cubic ZnCo<sub>2</sub>Ga (Fm-3m, No. 225) | DFT (r2SCAN) | mean atomic volume: 11.4 Å3/atom
Sc2Co4BCSi2 (Amm2) | BLYP | mean atomic volume: 12.0 Å3/atom
hexagonal Ti<sub>2</sub>GaN (P6<sub>3</sub>/mmc, No. 194) | DFT (PBEsol) | mean atomic volume: 12.7 Å3/atom
tetragonal AgCuPS<sub>4</sub> (I-4, No. 82), -4.5% biaxial strain in the (001) plane | DFT (PBEsol) | mean atomic volume: 20.4 Å3/atom
Al2InP3 (P6322) | PET-OMat-S (machine-learned potential) | mean atomic volume: 18.1 Å3/atom
cubic BaSrCaMoO<sub>6</sub> (F-43m, No. 216) | DFT (r2SCAN) | mean atomic volume: 14.5 Å3/atom
cubic InN (F-43m, No. 216) | hybrid DFT (HSE06) | mean atomic volume: 15.5 Å3/atom [observed: InN (P63mc): volume 15.39 Å³/atom (diffraction)]
Nb8Ag (I4/mmm), -0.5% biaxial strain in the (001) plane | DFT (PBEsol) | mean atomic volume: 17.4 Å3/atom
trigonal Hf<sub>2</sub>Nb<sub>2</sub>VN<sub>5</sub> (P3m1, No. 156) | PET-OMAD-S (machine-learned potential) | mean atomic volume: 10.6 Å3/atom
InAlSi2 (P4/mmm) | DFT (r2SCAN) | mean atomic volume: 18.6 Å3/atom
high-temperature tetragonal NbPO<sub>5</sub> | DFT (PBEsol) | mean atomic volume: 12.1 Å3/atom [observed: NbPO5 (P4/n): volume 11.97 Å³/atom (diffraction)]
tetragonal NiZnAl<sub>4</sub> (I4<sub>1</sub>/amd, No. 141) | BEEF-vdW | mean atomic volume: 16.5 Å3/atom
ε-InSe (P-6m2) | r²SCAN+D3(BJ) | mean atomic volume: 29.6 Å3/atom
orthorhombic Pt<sub>3</sub>SiGe (Cmcm, No. 63) | PET-OMat-S (machine-learned potential) | mean atomic volume: 15.9 Å3/atom
VFe4 (I4/mmm) | DFT (r2SCAN) (remark: doubtful) | mean atomic volume: 12.0 Å3/atom
LaScTa2O8 (C2, #5) | PBE0-1/3 | mean atomic volume: 12.3 Å3/atom